With r²SCAN+rVV10, we obtain for cubic La3Te4 (I-43d) a bulk modulus of 57 GPa. In experiments on it, the bulk modulus is 50 GPa (experimental value quoted in Table 1). Calculations on HfSi2O6 (Ibam) with DFT-HSE06 yield a theoretical least direct gap of 7.01 eV.